PBEsol run on AlNbC2 in R-3m finished: elastic tensor component C13 = 132.4 GPa, elastic tensor component C33 = 444.6 GPa, elastic tensor component C44 = 92.64 GPa, intraband plasma frequency ω_p (isotropic average) = 4.878 eV, ħω_p,ab = 5.022 eV, intraband plasma energy for polarisation parallel to the c axis = 4.575 eV
PET-MAD-S 1.6 (machine-learned potential) run on HfTa₂CN₂ in P3m1, No. 156 finished: bulk modulus B = 236 GPa
HSE06 run on rock-salt PbTe in Fm3̄m, No. 225 finished: theoretical band gap E_g = 0.82 eV; vs observed: band gap = 0.19 eV (rock salt, 4 K, earlier experiment)
LDA run on LaMg3 in Fm-3m (remark: doubtful) finished: mean Fermi speed = 5.162 10⁵ m/s
PBEsol run on Li4Mg3ZnAs4 in P-43m (remark: doubtful) finished: total (electronic + ionic) dielectric constant = 14.2
PBEsol run on LiSnP in P4/nmm, No. 129 finished: E_f = -0.09 eV/atom
PET-OMAD-S (machine-learned potential) run on ZrMoNb₂N₄ in P6̄m2, No. 187 finished: elastic tensor component C44 = 156.6 GPa, Voigt-Reuss-Hill Poisson ratio ν_VRH = 0.279, v_L (polycrystal) = 7.591 km/s, polycrystalline transverse sound velocity = 4.200 km/s, θ_D^el = 635.0 K
GW (G₀W₀@PBE) run on low quartz (SiO₂), pressurized to 8 GPa finished: theoretical minimum direct energy gap = 9.459 eV; vs observed: SiO2 (P42/mnm) at ambient pressure: optical gap = 8.75 eV (single crystal, 290 K, optical absorption threshold)
AM05 run on α-MgH₂ in P4₂/mnm, No. 136, under uniaxial strain of +0.5% in the [110] direction finished: cell volume per atom = 10.2 Å³ per atom; vs observed: unstrained MgH2 (P42/mnm): volume = 10.27 Å³/atom (diffraction)
LDA run on B4P3N in P-43m finished: cell volume per atom = 9.8 Å³ per atom
MACE-MPA-0 (machine-learned potential) run on HfSiC₂ in R3m, No. 160, biaxial ε_∥ = -0.5%, (0001) plane finished: cell volume per atom = 13.4 Å³ per atom
r2SCAN run on fluorite-type LuH2 in Fm-3m, +0.75% biaxial strain in the (001) plane finished: (ρλ)_ab = 13.93 10⁻¹⁶ Ω m², ρλ product along [001] = 14.11 10⁻¹⁶ Ω m², strain energy per atom = 0.641 meV per atom, direction-averaged in-plane stress σ_ip (positive for tension) = 1.270 GPa
PBEsol run on Pd2GeSi in Pmm2 finished: lowest zone-center optical phonon frequency (negative if imaginary) = 111.1 1/cm, λ = 0.286, mean free path l_e of conduction electrons at 300 K = 13.11 nm
PBEsol run on ScGaAlN3 in I4mm, +3% shear strain between [110] and [001] (remark: doubtful) finished: electron band mass = 0.24 m0
PBEsol on HSE06 bands+SOC run on wurtzite BP in P63mc finished: hole mobility μ_h along [001] at 300 K = 1639 cm²/(V s); vs observed: BP (sphalerite, F-43m): hole mobility = 70 cm²/(V s) (300 K, low-temperature form)
LDA run on Sr₃Ga₃SiGe₂H₃ in R3, No. 146 finished: E_f = -0.58 eV/atom
PBE run on HfSnC₂ in P4̄m2, No. 115 finished: theoretical minimum direct energy gap = 0.955 eV
r2SCAN run on RuTi₂C₂N in P3̄m1, No. 164 finished: lowest zone-center optical phonon frequency (negative if imaginary) = -56.07 1/cm
PBEsol run on CuAl in Pm3̄m, No. 221, constrained to the NiAl lattice finished: mean nearest-neighbour distance = 2.479 Å, ⟨d⟩ from the Cu site to its 8 NNs = 2.479 Å
PBEsol run on hawleyite (CdS), pressurized to 2 GPa finished: cell volume per atom = 24.0 Å³ per atom; vs observed: CdS (F-43m) at ambient pressure: volume = 24.81 Å³/atom (diffraction)
PBEsol run on SrWS₄ in I4₁/a, No. 88 finished: elastic tensor component C13 = 28.83 GPa, elastic tensor component C33 = 48.81 GPa, elastic tensor component C44 = 12.84 GPa, Voigt-Reuss-Hill Poisson ratio ν_VRH = 0.363, v_L (polycrystal) = 3.491 km/s, polycrystalline transverse sound velocity = 1.620 km/s
r2SCAN+SOC run on PbGe in F-43m finished: cell volume per atom = 32.2 Å³ per atom
PET-OMAD-S (machine-learned potential) run on InGaAl₂P₄ in P4̄2m, No. 111 finished: cell volume per atom = 21.5 Å³ per atom
PBE run on TiSiC₂ in P4̄m2, No. 115 finished: θ_D^el = 630.1 K